First-principles data

Calculations on the (110) Co₂Pt₂NiAl surface (space group P4mm) (5.7-Å-thick slab) with DFT (LDA) yield a density of states within about 0.2 eV of the Fermi level of 1.435 states/eV per atom, a spin polarisation near the Fermi level of -57.46 % and a largest spin moment on one atom of 1.997 μB.
With BEEF-vdW, we obtain for a neutral Cr-on-Zn antisite defect in CrCo₂Zn₂ (space group I4/mmm) (25-atom simulation cell) a density of states within about 0.4 eV of the Fermi level of 0.855 states/eV per atom, a spin polarisation near the Fermi level of 6.10 %, a net spin moment of the cell of 3.159 μB and a largest spin moment on one atom of 2.724 μB.
Calculations on a neutral vacancy on the Pt sublattice in RuPt₄ (space group I4/m) (in the platinum-rich limit, using a cell of 30 atoms) with SevenNet-l3i5 (machine-learned potential) yield a defect formation energy of 1.0 eV.
Calculations on a neutral vacancy on the Ca sublattice in perovskite CsCaH₃ (space group Pm-3m) (40-atom host supercell, chemical potentials taken from the elemental phases) with PET-OMat-S+D3(BJ) (machine-learned potential) yield a defect formation energy of 7.3 eV.
Calculations on SnSi5C3Ge3 (space group Pmm2) with HSEsol yield a density of states within about 0.4 eV of the Fermi level of 0.049 states/eV per atom.
With DFT-PBEsol, we obtain for the (010) Ba₂SrIn₂As₄ surface (space group C2/m) (8.7-Å-thick slab) a mean distance to the nearest neighbour of 2.794 Å, a distance between the film's outermost nuclei of 7.483 Å and a shortest distance between two atoms of 2.360 Å.
As measured, TiCo2Al (Fm-3m) has an ordered moment of 0.35 μB (for Co). Calculations on TiCo₂Al (space group P4/mmm) with DFT-PBEsol yield a density of states within about 0.4 eV of the Fermi level of 0.704 states/eV per atom, a spin polarisation near the Fermi level of 14.86 % and a largest spin moment on one atom of 0.373 μB.
Calculations on an Ir-on-Pt substitution in Mg₂Sc₃Pt₃ (space group P6₃/mcm) (1 of 12 replaced) with PET-OMat-S (machine-learned potential) yield a substitution energy of 0.7 eV.
Calculations on a 2D sheet of SnTe (space group Pnma) (3-layer-thick film) with r²SCAN+rVV10 yield an ionization potential of 4.3 eV.
Calculations on FeCo₃ (space group R-3m) with DFT-PBEsol (remark: doubtful) yield a spin polarisation near the Fermi level of -48.63 %.
Calculations on a 2D sheet of ordered ZrS₁.₇₅Se₀.₂₅ (space group Cm) (3-layer-thick film) with DFT (LDA) yield an electron affinity of 5.6 eV.
Calculations on an As-on-Si substitution (next to 3 Pd, 1 Si and 5 Ti) in Ti₂PdSi₂ (space group C2/m) (1 of 12 replaced) with DFT (r2SCAN) yield a lattice constant a of 9.958 Å, a lattice constant b of 3.799 Å, a lattice constant c of 9.073 Å, a mean distance from the doped site to its 9 nearest neighbours of 2.597 Å and a change in volume per atom of 0.675 %.
Calculations on YSi2 (space group P6/mmm) with DFT (LDA) yield a density of states within about 0.2 eV of the Fermi level of 0.616 states/eV per atom and a mean Fermi velocity of 6.688 10⁵ m/s.
Calculations on ordered GeSb₂S₁.₅Te₂.₅ (space group Cm) with CAM-B3LYP yield a theoretical widest gap near the Fermi level of 1.573 eV and a theoretical gap between filled and empty levels of 1.573 eV.
With DFT (r2SCAN), we obtain for a Zn-on-In substitution in Hf₅NbIn₂ (space group C2/m) (1 of 8 replaced) a lattice constant a of 6.167 Å, a lattice constant b of 6.166 Å, a lattice constant c of 9.515 Å, a mean distance from the doped site to its 12 nearest neighbours of 3.103 Å and a change in volume per atom of -1.018 %.
Calculations on Mo substituting for Ti (site 1 of 3) in HfTi3C2N2 (space group P4mm) (1 in 12) with r²SCAN+rVV10 yield a density of states within about 0.4 eV of the Fermi level of 0.304 states/eV per atom.
With HISS, we obtain for the (100) BeHg₂Te₃ surface (space group Cmc2₁) (19.6-Å-thick slab) an ionization potential of 5.6 eV.
With DFT (r2SCAN), we obtain for a Mg-on-In substitution (10-fold site) in AgIn₃ (space group Pm-3m) (1 of 18 replaced) (remark: doubtful) a density of states within about 0.4 eV of the Fermi level of 0.400 states/eV per atom.
With r²SCAN+SOC, we obtain for auricupride (AuCu₃) a density of states within about 0.4 eV of the Fermi level of 0.285 states/eV per atom.
With DFT-PBEsol, we obtain for a neutral Sb-on-As antisite defect in ordered InP₀.₂₅As₀.₅Sb₀.₂₅ (space group P-42m) (32-atom host supercell, chemical potentials taken from the elemental phases) a defect formation energy of 0.3 eV.
Calculations on the (10-10) SrCaGe surface (space group P-62m) (20.8-Å-thick slab) with DFT (r2SCAN) yield a mean distance to the nearest neighbour of 3.115 Å, a distance between the film's outermost nuclei of 20.52 Å and a shortest distance between two atoms of 2.891 Å.
Calculations on the (11-20) HfNb₂VN₄ surface (space group P3m1) (4.4-Å-thick slab) with hybrid DFT (HSE06) yield a density of states within about 0.2 eV of the Fermi level of 0.338 states/eV per atom.
With B3PW91, we obtain for a Sr-on-Ca substitution in BaCaZnP₂ (space group Cmc2₁) (1 of 12 replaced) a theoretical widest gap near the Fermi level of 1.718 eV and a theoretical gap between filled and empty levels of 1.718 eV.
Calculations on the (10-10) La₃FeGa₃Ge₂ surface (space group P-62m) (6.2-Å-thick slab) with N12 yield a work function of 2.9 eV.